First-principles data

Crystal  Space group  Method  Remark  Result  experimental value
Li2SiO3  #36  r2SCAN0  -  a-axis lattice constant 9.307 Å; unit-cell parameter b 5.333 Å; c-axis lattice parameter 4.632 Å  a = 9.36, b = 5.395, c = 4.675 Å (diffraction, on the paper's own axes)
CaZn2P2  P-3m1  LAK  -  a-axis lattice constant 4.059 Å; c-axis lattice parameter 6.854 Å  a = 4.038, c = 6.836 Å (trigonal P-3m1 Zintl phase, powder X-ray diffraction refinement)
α-MnAs  -  BEEF-vdW  -  a-axis lattice constant 3.755 Å; c-axis lattice parameter 5.588 Å  a = 3.71, c = 5.69 Å (NiAs type)
Cs2HgSn3Se8  #19  r2SCAN+D4  -  a-axis lattice constant 8.010 Å; unit-cell parameter b 12.807 Å; c-axis lattice parameter 18.663 Å  a = 7.92, b = 12.666, c = 18.538 Å (293 K, diffraction, on the paper's own axes)
Tl2BiP2S7  C2/c  PBE0  -  a-axis lattice constant 23.445 Å; unit-cell parameter b 6.787 Å; c-axis lattice parameter 19.239 Å; unit-cell angle β 120.15 °  -
ErPdSb  #216  HSE06+D3  -  a-axis lattice constant 6.404 Å  a = 6.472 Å (single crystal, single-crystal X-ray diffraction)
HoMnO3  #185  revPBE+D3  -  a-axis lattice constant 6.085 Å; c-axis lattice parameter 11.484 Å  a = 6.141, c = 11.412 Å (diffraction)
Eu3S4  #220  rVV10  -  a-axis lattice constant 8.607 Å  a = 8.532 Å (single crystal, 300 K)
CeCo3B2  P6/mmm  MS2  -  a-axis lattice constant 5.093 Å; c-axis lattice parameter 2.905 Å  a = 5.057 Å (298 K)
YAuGe  #186  revPBE  -  a-axis lattice constant 4.495 Å; c-axis lattice parameter 7.423 Å  a = 4.406, c = 7.301 Å (single crystal, 295 K, single-crystal X-ray diffraction)
BaB6  #221  r2SCANh  -  a-axis lattice constant 4.264 Å  a = 4.268 Å (cubic hexaboride)
CsDyZnTe3  Cmcm  r2SCANh  -  a-axis lattice constant 4.415 Å; unit-cell parameter b 17.088 Å; c-axis lattice parameter 11.689 Å  a = 4.384, b = 16.709, c = 11.619 Å (153 K, diffraction, on the paper's own axes)
Mo5Ge3  #193  r2SCAN0  -  a-axis lattice constant 7.395 Å; c-axis lattice parameter 5.054 Å  -
roaldite (Fe4N)  -  vdW-DF-cx  -  a-axis lattice constant 3.738 Å  a = 3.79 Å (γ', N-rich limit, 5.71 mass% N)
CsCl-type ScIr  -  vdW-DF2  -  a-axis lattice constant 3.300 Å  a = 3.205 Å (CsCl type)
orthorhombic KCN  #59  revPBE+D3  -  a-axis lattice constant 4.216 Å; unit-cell parameter b 6.206 Å; c-axis lattice parameter 5.352 Å  a = 4.2 Å (neutron diffraction, on the paper's own axes)
Sr(N3)2  #70  PBE0  -  a-axis lattice constant 6.119 Å; unit-cell parameter b 11.576 Å; c-axis lattice parameter 12.017 Å  a = 6.12, b = 11.546, c = 11.826 Å (single crystal, single-crystal X-ray diffraction, on the paper's own axes)
SrMgSnSe4  #43  PBEsol  -  a-axis lattice constant 21.585 Å; unit-cell parameter b 21.843 Å; c-axis lattice parameter 13.335 Å  a = 21.76, b = 21.858, c = 13.406 Å (293 K, diffraction, on the paper's own axes)
alpha′-NaV2O5  -  PBE  -  a-axis lattice constant 3.598 Å; unit-cell parameter b 11.370 Å; c-axis lattice parameter 5.092 Å  a = 11.316, b = 3.611, c = 4.797 Å (alpha' high-temperature orthorhombic, 300 K, X-ray diffraction, on the paper's own axes)
pyrite-type RuS2  Pa-3  HSE06+D3  -  a-axis lattice constant 5.542 Å  a = 5.58 Å (pyrite)
Cs2MgGe3Se8  P212121  B3LYP  it relaxed far from the starting structure  a-axis lattice constant 7.936 Å; unit-cell parameter b 14.551 Å; c-axis lattice parameter 18.377 Å  a = 7.663, b = 12.724, c = 17.772 Å (293 K, diffraction, on the paper's own axes)
hexagonal Fe2P  -  LDA  -  a-axis lattice constant 5.564 Å; c-axis lattice parameter 3.414 Å  a = 5.865, c = 3.456 Å (Fe2P type)
CsCl-type HfCo  -  r2SCAN+rVV10  -  a-axis lattice constant 3.157 Å  a = 3.165 Å (primitive cubic, powder, mechanically alloyed)
PrLuSe3  #63  PBE  -  a-axis lattice constant 4.051 Å; unit-cell parameter b 13.168 Å; c-axis lattice parameter 10.004 Å  a = 4.005, b = 12.996, c = 9.865 Å (single crystal, 193 K, single-crystal X-ray diffraction, on the paper's own axes)